formula, space group, system, method, remark, calculated bandgap [eV], experimental value
Ga2SnTe4, I-4, -, r2SCAN+rVV10, -, 0.52, -
NaPt2Se3, P63mc, -, HSE06, -, 1.69, -
Sc4Ti3O12, P-1, -, HSEsol, -, 4.60, -
Ca8La8Fe8Sn7AsO48, P1, -, r2SCAN+U, -, 1.01, -
ZnBeSi2N4, I-4, -, an optimally tuned hybrid with spin-orbit coupling, -, 5.45, -
ZnGa3ON3, P1, -, HSE06, -, 2.65, -
HfZr2N4, Pnma, -, HSE06, -, 0.72, -
TaFe2B2, P4/mbm, -, r2SCAN, -, 0.00, -
Ag8MnAs7Se16, P-1, -, r2SCANh, -, 0.00, -
Co6C13O12S2, Cc, -, HSE06, -, 2.59, -
Nb2CS MAX phase, P63/mmc, -, r2SCAN, -, 0.00, "band gap 0 eV (a metal, no gap)"
α-Zn2V2O7, C2/c, -, DD-r2SCANH with spin-orbit coupling, -, 4.98, -
Ba16Al31AsO64, P1, -, HSE06, -, 4.21, -
matlockite-type PrOCl, -, -, HSE06, 4f levels left out, 5.92, -
NaNd(SO4)2, P-1, -, HSE06, 4f levels left out, 7.52, -
LaPO4, P21/c, -, r2SCAN+rVV10, -, 5.47, optical gap 8.0 eV (host exciton creation energy near 10 K)
VMnGa8, Pm-3m, -, r2SCAN, -, 0.00, -
Cd7Zn8SnTe12Se4, P1, -, HSEsol, -, 0.92, -
NaHg2O2I, P6222, -, HSE06, -, 2.56, -
Ba2Si5N8, Pmn21, -, r2SCAN, -, 3.34, "optical gap 4.0 eV (approximate, reflection spectra)"
Mg3Zn12GeTe16, I-4m2, -, HSEsol, -, 1.13, -
CaPd5P2, Immm, -, r2SCAN, -, 0.00, -
ZnSe, -, -, DD-r2SCANH with spin-orbit coupling, -, 2.59, band gap 2.7 eV (bulk)
Ag32Sn7MoSe32, Cm, -, HSE06, -, 0.76, -
ordered ZnTe0.75Se0.25, P-43m, -, DD-r2SCANH with spin-orbit coupling, -, 2.05, -
AgAlTeSe, I212121, start: r²SCAN, GW (G₀W₀@r2SCAN), -, 2.35, -
Mg4Sb2O9, P-3c1, -, DD-RSH-CAM with spin-orbit coupling, -, 6.64, -
Li7NbO6, P1, -, DD-r2SCANH with spin-orbit coupling, -, 6.91, -
BaSiP2, I-42d, -, HSE06, -, 1.42, -
ordered Hg0.25Zn0.75S, P-43m, -, r2SCAN+rVV10, -, 1.73, -
Ca7TiRu16O48, P31m, -, HSE06, -, 1.30, -
Mg8Cd8OSe8S7, Cm, -, DD-r2SCANH with spin-orbit coupling, -, 2.72, -